According to DFT-PBEsol, TiO2-II in Pbcn (+0.5% biaxial strain in the (010) plane) has a mean atomic volume of 10.2 Å³ per atom. As measured, unstrained TiO2 (P42/mnm) has a volume of 10.41 Å³/atom (diffraction).
According to PET-OMat-S (machine-learned potential), BaCoOS in Cmcm, No. 63 ((100) in-plane biaxial strain of -1%) has a mean atomic volume of 19.9 Å³ per atom.
At the DFT-PBEsol level, Te8WZr in P422, No. 89 (with the lattice vectors of TiWTe8) shows an average DOS within approximately ±0.2 eV of the Fermi level of 0.275 states/eV per atom.
According to SevenNet-l3i5 (machine-learned potential), CrN2Ta in P-3m1, No. 164 has a lowest Γ-point phonon frequency excluding acoustic modes (imaginary reported as negative) of 108.5 cm⁻¹.
According to PBE+D2, ordered MoSe0.5Te1.5 in P3m1, No. 156 ((0001) in-plane biaxial strain of -2.25%) has a reciprocal of the direction-averaged inverse hole effective mass of 0.653 m_e.
At the DFT-PBEsol level, Ag2CdSe4Si in I-4, No. 82 shows an E_f of -0.32 eV per atom.
At the DFT-PBEsol level, InPtZn in Imma (+2.4% uniaxial strain along [001], other dimensions held) shows an average DOS within approximately ±0.2 eV of the Fermi level of 0.329 states/eV per atom, a strain energy E_s of 5.360 meV per atom and a σ_uniaxial (tensile > 0) of 4.292 GPa.
At the PET-OMat-S (machine-learned potential) level, AuCoGe2La in I-4m2, No. 119 (remark: without LO-TO splitting) shows a highest optical phonon frequency at Γ of 214 cm⁻¹.
At the rSCAN level, tricobalt carbide (Co3C) in Pnma, No. 62 shows a magnetization M of 0.97 μB per atom.
At the DFT (LDA) level, MoPtTe4 in P2/m, No. 10 (remark: doubtful: it includes the strain energy of another functional's geometry) shows an E_f of -0.13 eV per atom.
According to DFT-PBEsol, rock-salt cesium iodide ((001) in-plane biaxial strain of +1.5%) has a strain energy E_s of 1.771 meV per atom and a direction-averaged in-plane stress σ_ip (positive for tension) of 0.358 GPa.
At the DFT-PBE level, ψ-Au3In2 shows a mean atomic volume of 22.0 Å³ per atom.